formula & space group & case & theory & remark & result & observed \\
\hline
Fe3Ni20B6 & Fm-3m & - & DFT-PBE & - & maximum local spin moment 3.134 μ_B & - \\
ordered W$_{0.75}$Mo$_{0.25}$O$_{3}$ & P4 & N atom occupying an O lattice site (site 6 of 6), 1-in-24 replacement & DFT-PBEsol & - & maximum local spin moment 0.402 μ_B & - \\
Al$_{6}$N$_{5}$P & Cm & neutral vacant Al site (site 1 of 6), 36-atom supercell & DFT-r2SCAN & doubtful & maximum local spin moment 0.487 μ_B & - \\
wurtzite BN & - & Ti atom occupying a B lattice site, 1-in-24 replacement & DFT-PBE & - & maximum local spin moment 0.684 μ_B & - \\
Li$_{2}$MgMn$_{3}$O$_{8}$ & R$\bar{3}$m & - & optB88-vdW & - & maximum local spin moment 2.770 μ_B & Li2MgMn3O8 (cation-ordered cubic spinel, P4332): ordered moment 3 μB (powder, for Mn, 1.8 K, SQUID magnetisation isotherm up to 7 T) \\
delafossite CuRhO2 & R-3m & Mn substituting for Rh, 1 in 7 & LDA+U & - & maximum local spin moment 3.957 μ_B & - \\
BAs & - & O atom occupying an As lattice site in a sheet, 1-in-16 replacement & DFT-PBEsol & - & maximum local spin moment 0.046 μ_B & - \\
spinel ZnCr$_{2}$S$_{4}$ & Fd$\bar{3}$m & - & DFT-PBE & - & maximum local spin moment 2.893 μ_B & - \\
ordered Cs$_{0.5}$Rb$_{0.5}$NiCl$_{3}$ & P$\bar{6}$m2 & - & DFT-PBEsol & - & maximum local spin moment 1.413 μ_B; ΔH$_{mix}$ relative to CsNiCl$_{3}$ (P63/mmc) and RbNiCl$_{3}$ (P63/mmc) 1.774 meV/atom & - \\
PbSi$_{2}$N$_{4}$ & I$\bar{4}$2d & Al atom occupying a Pb lattice site, 1-in-4 replacement & DFT (LDA) & - & maximum local spin moment 0.071 μ_B & - \\
CdCr$_{2}$Se$_{4}$ & I4$_{1}$/amd & - & RPBE & - & maximum local spin moment 3.195 μ_B & - \\
HfNbTi$_{2}$O$_{8}$ & P422 & - & DFT-r2SCAN & - & maximum local spin moment 0.831 μ_B & - \\
RuVO$_{3}$ & R3c & - & DFT (LDA) & - & maximum local spin moment 0.967 μ_B & - \\
MnS & I-4m2 & - & DFT (LDA) & - & maximum local spin moment 4.052 μ_B & MnS (α, Fm-3m): ordered moment 5 μB (for Mn, low temperature, neutron diffraction) \\
CrSi & P6$_{3}$/mmc & (11$\bar{2}$0)-oriented surface, thickness t = 8.3 Å & DFT (LDA) & - & maximum local spin moment 2.233 μ_B & - \\
EuGe$_{2}$ & P6/mmm & (11$\bar{2}$0)-oriented surface, thickness t = 11.0 Å & DFT-PBE & - & maximum local spin moment 6.588 μ_B & - \\